DFT results

We ran rMS-RPBEl on a neutral La antisite on the Ba site (La(Ba)) in trigonal Fe3LaBa2O9 [P-3m1, trigonal] (relative to the pure elements, supercell of 45 atoms) (remark: doubtful: it includes the strain energy of another functional's geometry) and found that its E_form is -2.64 eV.
We ran r2SCAN+SOC on a (110)-oriented surface of tetragonal In3Sc2La [P4/mmm, tetragonal] (10.2 Å slab) and found that its work function is 3.45 eV.
We ran mBEEF on a Pd substitutional on Co (Pd(Co)) (site 2 of 2) in tetragonal Al5Co4Ti [P4/mmm, tetragonal] (sublattice concentration 1/16) and found that its density of states within about 0.4 eV of the Fermi energy is 0.498 states/eV per atom.
Experimentally, PtS2 (P-3m1) has a = 3.544, c = 5.029 Å (CdI2 type). We ran r2SCAN+rVV10 on 1T-platinum disulfide [P-3m1, trigonal] and found that its cell length a is 3.553 Å and its c-axis lattice parameter is 5.124 Å.
When a two-dimensional structure of hexagonal ordered In0.5Ga0.5S [P6_3mc, hexagonal] (layer number N = 1) is calculated with r2SCAN+D3(BJ), the electron band mass is 0.23 m_e.
We ran HSE06 hybrid DFT on a (010)-oriented surface of monoclinic HgCuO2 [C2/m, monoclinic] (4.5 Å slab) (remark: doubtful: it includes the strain energy of another functional's geometry) and found that its specific surface energy is 1.43 J m-2.
When a Ge substitutional on Ga (Ge(Ga)) (site 2 of 2) in tetragonal Ga3ZnTi12 [P4/mmm, tetragonal] (sublattice concentration 1/6) is calculated with MACE-MPA-0 (machine-learned potential), the substitutional energy is -0.40 eV.
When a S substitutional on N (S(N)) (4-fold site) in orthorhombic K2BC3N3 [Fdd2, orthorhombic] (sublattice concentration 1/12) is calculated with HSE06 hybrid DFT, the calculated largest eigenvalue gap in the neighborhood of the Fermi level is 2.444 eV, the calculated HOMO-LUMO gap is 2.444 eV, the cell spin magnetic moment is 1 μ_B and the maximum spin magnetic moment on a single atom is 0.316 μ_B.
We ran DD-r2SCANH on a Na substitutional on Ca (Na(Ca)) in orthorhombic KCaCl3 (potassium calcium chloride) [Cmcm, orthorhombic] (sublattice concentration 1/6) and found that its cell spin magnetic moment is 1 μ_B and its maximum spin magnetic moment on a single atom is 0.187 μ_B.
As measured, Zn3P2 (P42/nmc) has a band gap of 1.5 eV. We ran r2SCANh on alpha-Zn3P2 [P42/nmc] and found that its calculated largest eigenvalue gap in the neighborhood of the Fermi level is 1.233 eV and its calculated HOMO-LUMO gap is 1.233 eV.
We ran r2SCAN meta-GGA on a Li substitutional on Mg (Li(Mg)) in rhombohedral Bi2FeMgO6 [R3, rhombohedral] (sublattice concentration 1/4) (remark: doubtful) and found that its substitutional energy is 2.32 eV.
When tetragonal Cu6Pd2Au3Pt [I4mm, tetragonal] is calculated with DFT (PBEsol), the density of states within about 0.4 eV of the Fermi energy is 0.397 states/eV per atom and the ΔH_mix relative to Pt2PdCu3 (P4/mmm) and Au2PdCu3 (P4/mmm) is -8.225 meV per atom.
We ran vdW-DF2 on an As substitutional on Si (As(Si)) (10-fold site) in orthorhombic MoSi2 (molybdenum disilicide) [Pnma, orthorhombic] (sublattice concentration 1/16) and found that its substitutional energy is 0.62 eV.
We ran HSE06+D3 on monoclinic Sn3Zr2Se10 [C2/m, monoclinic] and found that its cell length a is 23.38 Å, its lattice parameter b is 3.793 Å, its c-axis lattice parameter is 9.240 Å, its density is 5.540 g/cm³, its average distance from each atom to its closest neighbor is 2.669 Å and its angle β between the conventional lattice vectors a and c is 103.6 °.
We ran r2SCAN meta-GGA on a neutral Ag antisite on the In site (Ag(In)) (10-fold site) in monoclinic In8Ag4Sr [C2/m, monoclinic] (relative to the pure elements, supercell of 26 atoms) and found that its E_form is -0.27 eV.
We ran DFT (PBEsol) on an Au substitutional on Hg (Au(Hg)) (site 5 of 5) in monoclinic ordered HgSe0.2Te0.8 [Cm, monoclinic] (sublattice concentration 1/15) and found that its substitutional energy is 0.49 eV.
When VFe2Pt3 [P4/mmm] is calculated with r2SCAN meta-GGA, the net magnetization is 1.09 Bohr magnetons per atom.
We ran AM05 on a La substitutional on Ba (La(Ba)) in orthorhombic SnTiBa2O6 [Amm2, orthorhombic] (sublattice concentration 1/6) (remark: doubtful: it includes the strain energy of another functional's geometry) and found that its substitutional energy is -0.26 eV.
We ran PET-OMAD-S+D3(BJ) (machine-learned potential) on InAl4As4Sb [R3m] and found that its ΔH_f is -0.22 eV atom⁻¹.
We ran MEAM (force field) on a (101)-oriented surface of tetragonal CuNi5 [P4/mmm, tetragonal] (4.8 Å slab) and found that its specific surface energy is 1.82 J m-2.
We ran DFT (PBEsol) on the (10-11) surface of Co2AgSn4 [R-3m] (3.6 Å film) and found that its work function is 4.28 eV.
When triclinic Na2Te2AsPO10 [P1, triclinic] is calculated with DFT (PBEsol), the median ħω of optical transitions is 7.395 eV and the ΔH_mix relative to NaTePO5 (P-1) and NaTeAsO5 (P-1) is 4.108 meV per atom.
We ran r2SCAN meta-GGA on Yb4Ni8Sn3Pb [P4/mmm] and found that its calculated band gap is 0.00 eV.
In the lab, undoped GaP0.6As0.4 (alloy, F-43m) shows a band gap of 2.1 eV (300 K). When a Te substitutional on As (Te(As)) (site 2 of 2) in monoclinic ordered GaP0.6As0.4 [Cm, monoclinic] (sublattice concentration 1/6) is calculated with DFT (PBEsol), the calculated largest eigenvalue gap in the neighborhood of the Fermi level is 1.082 eV and the calculated HOMO-LUMO gap is 0.000 eV.
We ran HSE06 hybrid DFT on a Cd substitutional on Sn (Cd(Sn)) in trigonal Sn2PtSc6 [P31m, trigonal] (sublattice concentration 1/12) and found that its substitutional energy is 1.26 eV.
We ran DFT-LDA on a (010)-oriented surface of monoclinic NiVGe [P2_1/m, monoclinic] (6.1 Å slab) (remark: doubtful: it includes the strain energy of another functional's geometry) and found that its specific surface energy is 2.45 J m-2.
We ran r2SCAN meta-GGA on a Fe substitutional on Co (Fe(Co)) (site 2 of 2) in tetragonal Al2PtCo2IrTi2 [P-4m2, tetragonal] (25% Fe doping) and found that its cell length a is 4.263 Å, its c-axis lattice parameter is 6.014 Å, its doped-site bond distance d_avg, averaged over the 8 nearest neighbours is 2.609 Å and its relative change in volume per atom is -0.344 %.
We ran r2SCAN meta-GGA on W substituting for Ta in TaNbMo2 [P4/mmm] (1 in 8) and found that its cell length a is 3.213 Å, its c-axis lattice parameter is 6.433 Å, its doped-site bond distance d_avg, averaged over the 8 nearest neighbours is 2.761 Å and its relative change in volume per atom is -0.311 %.
When tetragonal Ir3Sc2Y [P4/mmm, tetragonal] is calculated with PET-OMat-S (machine-learned potential), the volume per atom is 17.9 Å³/atom.
When a Ge substitutional on In (Ge(In)) (next to 4 As) in triclinic Ga5In2P2As5 [P1, triclinic] (sublattice concentration 1/4) is calculated with WC (remark: doubtful: it includes the strain energy of another functional's geometry), the substitutional energy is 0.90 eV.
When the neutral S vacancy (V(S)) in cubic Cu3AsS4 [P-43m, cubic] (relative to the pure elements, supercell of 32 atoms) is calculated with DFT (PBEsol), the E_form is 1.05 eV.
When P substituting for O (site 2 of 3) in Ba6O5F [C2/m] (1 in 15) is calculated with r2SCAN meta-GGA, the substitutional energy is 3.59 eV.